Sc3Si5 in P-62m by HSE06 -> bulk modulus B 105 GPa
Al3 Cu1 Ni2 in Cmmm by HSE06 -> bulk modulus B 154 GPa
ordered In₀.₅Ga₀.₅P in Cmmm, under 1.5 GPa pressure by PBEsol (remark: without LO-TO splitting) -> highest optical phonon frequency at Γ 385 cm-1; vs lab value: In0.5Ga0.5P (alloy, F-43m) at ambient pressure: highest zone-centre phonon 372 cm⁻¹ (infrared transmission)
YTaO4 in I41/amd by r²SCAN -> enthalpy of formation -3.46 eV per atom; vs lab value: YTaO4 (M' monoclinic, P2/c): formation enthalpy -2067 kJ/mol (powder, 298 K, oxide melt solution calorimetry with literature oxide enthalpies)
Ga3 In3 S3 Se2 Te1 in P31m by vdW-DF3-opt1 -> CBM effective mass 0.15 mₑ
Nb1 O6 Sb1 Sr1 in Cm by DD-r2SCANH -> theoretical band-gap energy 5.92 eV
Te2 Zr1 in Fd3̄m by MACE-MPA-0 (machine-learned potential) (remark: without LO-TO splitting) -> highest optical phonon frequency at Γ 191 cm-1
Ga1 Hf1 Rh1 Ru1 in F4̄3m, ε_biax = +4.5% in the (001) plane by PET-OMat-S (machine-learned potential) (remark: without LO-TO splitting) -> highest optical phonon frequency at Γ 205 cm-1
Nb1 V2 W5 in I4/mmm by PET-OMAD-S (machine-learned potential) -> c44 81.97 GPa, isotropic Poisson ratio (VRH) 0.345, longitudinal wave velocity of the polycrystalline aggregate 4.878 km/s, polycrystalline transverse sound velocity 2.374 km/s, Debye temperature from elastic wave velocities 320.4 K
Bi2 O5 V1 in Cmc2₁ by PBEsol (remark: without LO-TO splitting) -> highest optical phonon frequency at Γ 755 cm-1
Ba3 Mg2 Zn1 in P4/mmm by HISS+SOC -> theoretical band-gap energy 0.00 eV
Cd1 Cr4 Mn1 Se8 in F4̄3m, in the MgMnCr₄Se₈ lattice by r²SCAN -> net magnetization 1.21 μ_B/atom
S4 Sn1 V1 in R3m, in the SnMoS₄ lattice by HSE06+D3(BJ) -> theoretical band-gap energy 0.00 eV
AlAsSiS in P3m1 by rev-vdW-DF2 -> CBM effective mass 0.50 mₑ
KN3 in R-3m by PET-OMAD-S (machine-learned potential) (remark: without LO-TO splitting) -> highest optical phonon frequency at Γ 2140 cm-1; vs lab value: KN3 (I4/mcm): highest zone-centre phonon 2002 cm⁻¹ (infrared)
half-Heusler HfIrAs by SCAN -> average volume per atom 18.3 Å³ per atom
Mo1 Pt2 Ta1 in Cmmm by MS-B86bl -> N(E) within ~0.2 eV of E_F 0.687 states/eV per atom, average Fermi velocity 3.997 10⁵ m/s
Au1 Ba1 Ca1 P1 in F4̄3m by PET-OMAD-S (machine-learned potential) -> Hill-averaged shear modulus G_H 17.85 GPa, VRH-averaged elastic modulus E 47.73 GPa, c11 98.77 GPa, c12 23.62 GPa, c44 10.29 GPa, isotropic Poisson ratio (VRH) 0.337
Hf2AgGa in Fm-3m by LDA (remark: doubtful: it includes the strain energy of another functional's geometry) -> enthalpy of formation -0.22 eV per atom
Ga1 N2 Si1 V4 in P6̄m2 by r²SCAN -> enthalpy of formation -0.85 eV per atom
Al1 Sn1 Y1 in P6̄m2 by LDA -> theoretical band-gap energy 0.00 eV
Al1 Ba1 Ga1 Pd1 in R3m by PBEsol -> average volume per atom 24.6 Å³ per atom
TiAs in P-6m2, -2% biaxial strain in the (0001) plane by HSE06 (remark: without LO-TO splitting) -> highest optical phonon frequency at Γ 267 cm-1
CaVZnF6 in P312 by HSE06 -> average volume per atom 13.5 Å³ per atom